DFT results

[HSE06] Mg2Sc2MoWO8 (space group C2/m), at 5 GPa (remark: not the ground state): atomic volume = 11.3 Å3/atom
[SevenNet-0 (machine-learned potential)] rhombohedral ordered Cd₀.₆Hg₀.₄Se₀.₂Te₀.₈ (space group R3m), biaxial ε_∥ = -2.4%, (101̄0) plane: atomic volume = 34.6 Å3/atom
[r2SCAN] orthorhombic Fe₂GaB₂ (space group Cmmm): atomic volume = 9.1 Å3/atom
[r2SCAN] tetragonal MgLaPd₂ (space group P4/mmm): atomic volume = 20.2 Å3/atom
[AM05] LiMgPdSn-type VFeCoSi: atomic volume = 10.9 Å3/atom
[MACE-MPA-0 (machine-learned potential)] cubic LiScPtSn (space group F4̄3m), biaxial ε_∥ = +3%, (001) plane: atomic volume = 17.6 Å3/atom
[r2SCAN+D3(BJ)] rhombohedral InScO₃ (space group R3c): atomic volume = 12.1 Å3/atom
[MACE-MPA-0 (machine-learned potential)] monoclinic Ba₂Y₂O₅ (space group C2/m), -3% axial strain in the [100] direction: atomic volume = 17.7 Å3/atom
[PET-OMat-S (machine-learned potential)] Zn2SSe (space group Cm): atomic volume = 21.9 Å3/atom
[PBEsol] tetragonal Ba₂IrO₄ (space group I4/mmm), biaxial ε_∥ = +0.5%, (110) plane: atomic volume = 15.0 Å3/atom
[AM05] trigonal Ga₃SbN₃As (space group P3m1): atomic volume = 15.5 Å3/atom
[MACE-MPA-0 (machine-learned potential)] trigonal ordered Ba₀.₅Sr₀.₅CaOS (space group P3m1): atomic volume = 25.2 Å3/atom
[PET-MAD-S 1.6 (machine-learned potential)] orthorhombic ordered Si₀.₂₅Sn₀.₂₅Ge₀.₅O₂ (space group Imm2): atomic volume = 9.6 Å3/atom
[PBEsol] Sr2Cd4AlInSi2 (space group C2): atomic volume = 23.1 Å3/atom
[PBEsol] triclinic NaS (disodium disulfide) (space group P1̄): atomic volume = 24.0 Å3/atom; vs lab value: NaS (R-3m): volume = 26.23 Å³/atom (diffraction)
[r2SCAN] Cd2Fe3Si (space group R-3m), +2.4% biaxial strain in the (0001) plane: atomic volume = 15.2 Å3/atom
[SCAN0] monoclinic Li₂BiSbSe₄ (space group P2/m): atomic volume = 23.2 Å3/atom
[PBEsol] orthorhombic Li₂AgAuHfS₄ (space group I222): atomic volume = 21.2 Å3/atom
[rVV10] monoclinic TiSnS₃Se (space group Cm): atomic volume = 22.9 Å3/atom
[MACE-MPA-0 (machine-learned potential)] NbIr2Pt (space group P4/mmm): atomic volume = 15.4 Å3/atom
[vdW-DF2] orthorhombic PtNO₂F₆ (space group Cmmm): atomic volume = 13.4 Å3/atom
[PET-OMAD-S (machine-learned potential)] SnGe12Si3 (space group P3m1): atomic volume = 22.8 Å3/atom
[MS1] monoclinic Ag₃AlGa₂O₆ (space group C2/m): atomic volume = 11.8 Å3/atom
[PET-OMat-S (machine-learned potential)] Sc3Co2Pd (space group P4/mmm): atomic volume = 16.2 Å3/atom